Within HSE06 with spin-orbit coupling, ordered InAs₀.₅P₀.₅ [P-4m2, tetragonal] is found to have a calculated energy band gap of 0.80 eV. ordered AlSb₀.₂₅As₀.₇₅ [P-43m, cubic] was studied in G0W0 with spin-orbit coupling, where its calculated energy band gap equals 1.57 eV. corundum-type Mg₄Ta₂O₉ was studied in DD-RSH-CAM with spin-orbit coupling, where its calculated energy band gap equals 7.63 eV. AgCo₇Ge₈Te₈ [P1, triclinic] was studied in HSE, where its calculated energy band gap equals 0.00 eV. Within HSE, Gd₈CoAl₇O₂₄ [P-1, triclinic] is found to have a calculated energy band gap of 4.86 eV. Within HSE, MgZn2S3 [Cmc21] is found to have a calculated energy band gap of 3.89 eV. Within r2SCAN0, Ca₈Pt₇TiF₄₈ [R-3, rhombohedral] is found to have a calculated energy band gap of 6.31 eV. CuMgV₂O₇ [P2/c, monoclinic] was studied in HSE, where its calculated energy band gap equals 3.49 eV. SiSe₂ [Fdd2, orthorhombic] (without spin polarization) was studied in r2SCAN+rVV10, where its calculated energy band gap equals 2.55 eV. Experiment gives SiSe2 (phase not stated) a band gap of 2.4 eV. Within HSE, LaInO₃ [Ibca, orthorhombic] is found to have a calculated energy band gap of 3.13 eV. Within PBE0, Zn2WO4 [C2/c] is found to have a calculated energy band gap of 2.75 eV. orthorhombic perovskite CaZrS₃ was studied in HSE, where its calculated energy band gap equals 2.02 eV. Within DD-r2SCANH with spin-orbit coupling, CsCuZrS₃ [Cmcm, orthorhombic] is found to have a calculated energy band gap of 1.71 eV. Measurements on it find a band gap of 1.42 eV (diffuse reflectance). Within r2SCAN+rVV10, Ca₆Tl₅ [Immm, orthorhombic] is found to have a calculated energy band gap of 0.00 eV. Within HSE, CsGaS₂-mC16 is found to have a calculated energy band gap of 4.30 eV. TlBiO₃ [Pna2₁, orthorhombic] was studied in G0W0 with spin-orbit coupling, where its calculated energy band gap equals 2.24 eV. Within DD-r2SCANH with spin-orbit coupling, SrLaCl₅ [C2/c, monoclinic] is found to have a calculated energy band gap of 6.97 eV. Within HSE, cubic CsSnBr₃ [Pm-3m, cubic] is found to have a calculated energy band gap of 0.68 eV. Within an optimally tuned hybrid with spin-orbit coupling, Zn₃Te₂Se [Cc, monoclinic] is found to have a calculated energy band gap of 2.41 eV. Ba₅P₄ [Pnma, orthorhombic] was studied in DD-r2SCANH with spin-orbit coupling, where its calculated energy band gap equals 1.74 eV. CrSn₈Ge₇F₄₈ [Fmmm, orthorhombic] was studied in r2SCAN0, where its calculated energy band gap equals 2.53 eV. Within G0W0 with spin-orbit coupling, ordered Hg₀.₅Cd₀.₅Se₀.₅S₀.₅ [R3m, rhombohedral] is found to have a calculated energy band gap of 0.53 eV. Within r²SCAN, Ti₃Mn [Fm-3m, cubic] is found to have a calculated energy band gap of 0.00 eV. Within HSE, ordered ZnSe₀.₇₅S₀.₂₅ [R3m, rhombohedral] is found to have a calculated energy band gap of 2.52 eV. tetragonal TlInTe2 [I4/mcm] was studied in HSE, where its calculated energy band gap equals 1.14 eV. When TlInTe2 (I4/mcm) is measured, the band gap is 0.86 eV (indirect). Within HSE, LiAs [P2₁/c, monoclinic] is found to have a calculated energy band gap of 0.99 eV. Within HSE, ZnGeAsP [Cc] is found to have a calculated energy band gap of 1.61 eV. Na₂GeS₃ [P2₁/c, monoclinic] was studied in HSE, where its calculated energy band gap equals 3.64 eV. Within HSEsol, Ca₅Pb₂VBr₁₆ [Cm, monoclinic] is found to have a calculated energy band gap of 3.61 eV. rock-salt SrPo was studied in HSE, where its calculated energy band gap equals 2.26 eV. Within GW (G0W0@r2SCAN), GeTe₂ [I-42d, tetragonal] (start: r²SCAN) is found to have a calculated energy band gap of 0.96 eV. Experimentally, GeTe2 (phase not stated) has an optical gap of 0.81 eV (film, annealed at 120 °C, partly crystallised, Tauc plot). Within HSE, Li₂TeCl₆ [P-31m, trigonal] is found to have a calculated energy band gap of 3.47 eV.